| Crystal | Space group | System | lab value | Method | Remark | Result |
|---|---|---|---|---|---|---|
| Fe4Co | C2/m | (100) surface, 10.4 Å film | - | CHGNet 0.3.0 (machine-learned potential) | - | surface energy 1.5 J/m2 |
| alpha-LiH2N | - | - | - | HSE06 | - | computed widest gap near the Fermi level 4.913 eV; computed gap between filled and empty levels 4.913 eV |
| Al2PSb | #160 | V_Al^0 (next to 3 P and 1 Sb), periodic cell with 28 atoms | - | PBEsol | - | mean outward shift of the defect site's first shell of neighbours -0.135 Å; largest shift of a host atom 0.598 Å |
| In2TeSe | #8 | 2D sheet, 1L | - | PBE+D3(BJ) | - | cleavage energy 0.3 J/m2 |
| hafnium titanium molybdenum nitride (Hf3Ti3Mo2N4) | #5 | - | - | PBEsol | - | density of states within about 0.4 eV of the Fermi level 0.581 states/eV per atom; energy of mixing from Ti3MoN2 and Hf3MoN2 in the Imm2 structure 12.52 meV/atom |
| strontium cadmium zinc arsenide (SrCdZnAs2) | #156 | (11-20) slab, 6.5 Å thick film | - | PBE | doubtful: it includes the strain energy of another functional's geometry | surface energy 0.5 J/m2 |
| indium aluminum oxide (InAlO3) | #160 | (11-20) slab, 11.4 Å thick film | - | r²SCAN | - | electron affinity 4.5 eV |
| RuB2-type OsB2 | - | V_Os^0, periodic cell with 24 atoms | - | PBE | - | density of states within about 0.4 eV of the Fermi level 0.238 states/eV per atom |
| AgP2BiSe6 | #148 | 2D sheet, 1L | - | PBE+D3(BJ) | - | cleavage energy 0.4 J/m2 |
| MnB | - | (001) film, about 8 Å thick, with Fe for the outermost Mn | - | PBE | - | density of states within about 0.2 eV of the Fermi level 0.646 states/eV per atom; spin polarisation near the Fermi level 11.88 %; largest spin moment on one atom 2.066 μB |
| stishovite (SiO2) | P42/mnm | (110) surface, 14.7 Å film | SiO2 (amorphous): electron affinity = 0.9 eV (298 K) | HSE06@PBE | - | electron affinity 3.3 eV |
| (101) tetragonal Fe2BaAs2 surface | #139 | 7.5 Å thick film | Fe2BaAs2 (122-type iron arsenide, I4/mmm): work function = 1.8 eV ((001) face, photoemission spectroscopy) | PBEsol | doubtful: a missing or small moment may come from starting with too little spin, or none | work function 3.2 eV |
| (11-20) GeSi2 surface | #156 | H-capped slab of thickness 3.9 Å | - | PBEsol | - | surface energy relative to the bulk and H2 molecules 0.216 J/m² |
| Ga3P2As | #44 | - | - | PBE | - | lattice constant a 3.950 Å; lattice constant b 11.84 Å; lattice constant c 5.580 Å; density 4.403 g/cm³; mean distance to the nearest neighbour 2.398 Å; shortest distance between two atoms 2.385 Å |
| (110) chalcopyrite GaAgSe2 surface | - | 6.3 Å thick film | - | HSE06@PBE | - | ionization energy 6.4 eV |
| HfIn3Sc3MgO12 | #5 | - | - | PBE | - | hole mass (harmonic mean over directions) 3.485 m_e; energy of mixing from MgSc6HfO12 and MgIn6HfO12 in the C2 structure 4.650 meV/atom |
| Cu | Fm-3m | Al substituting for Cu, 1 in 27 | - | LDA | doubtful | density of states within about 0.4 eV of the Fermi level 0.332 states/eV per atom |
| titanium bismuth aluminum oxide (TiBi2AlO6) | #148 | (11-20) slab, 8.3 Å thick film | - | r²SCAN | - | work function 4.2 eV |
| As2Se3 | #12 | 2D sheet, 1L | - | PBE+D3(BJ) | - | ionization energy 5.1 eV |
| TiGeSi | F222 | (110) surface, 8.5 Å film | - | PBE | - | density of states within about 0.2 eV of the Fermi level 0.548 states/eV per atom |
| 1T-TiSe2 | P-3m1 | sheet, 3 layers | - | LDA | - | cleavage energy 0.4 J/m2 |
| (010) W2Si3Ge surface | #38 | 6.9 Å thick film | - | LDA | doubtful: it includes the strain energy of another functional's geometry | surface energy 2.4 J/m2 |
| aluminum gallium phosphide (Al3GaP4) | #215 | - | - | PBE0 | - | computed band gap 3.0 eV |
| scandium yttrium nitride (ScYN2) | #123 | (110) slab, 7.0 Å thick film | - | vdW-DF-C09 | - | electron affinity 3.0 eV |
| cobalt nickel boride (CoNiB) | #46 | (010) slab, 7.4 Å thick film | - | PBEsol | - | density of states within about 0.2 eV of the Fermi level 0.973 states/eV per atom; spin polarisation near the Fermi level -19.42 %; largest spin moment on one atom 1.223 μB |
| La2BiO2 | I4/mmm | (100) surface, 4.1 Å film | - | r²SCAN | - | work function 3.6 eV |
| NaH2N | #70 | - | a = 8.061, b = 8.949, c = 10.456 Å (diffraction, on the paper's own axes) | PBE | - | lattice constant a 8.421 Å; lattice constant b 8.726 Å; lattice constant c 11.03 Å |
| TaW2MoN4 | P3m1 | - | - | r²SCAN | - | density of states within about 0.2 eV of the Fermi level 0.307 states/eV per atom |
| MoN | P63/mmc | (10-10) surface, 9.9 Å film | - | PBE | - | density of states within about 0.2 eV of the Fermi level 0.504 states/eV per atom |
| NbInP2Br2 | #6 | 2D sheet, 2 layers thick | - | PBE+D3(BJ) | - | computed band gap 0.3 eV |
| W2S3Se | #8 | 2D sheet, 2 layers thick | - | rev-vdW-DF2 | - | mean distance to the nearest neighbour 2.435 Å; height between the outermost atoms 9.621 Å; mean spacing of the layers 6.311 Å |
| (100) alpha-PbO2-type GeO2 surface | - | 6.5 Å thick film | - | PBE | doubtful: it includes the strain energy of another functional's geometry | surface energy 1.4 J/m2 |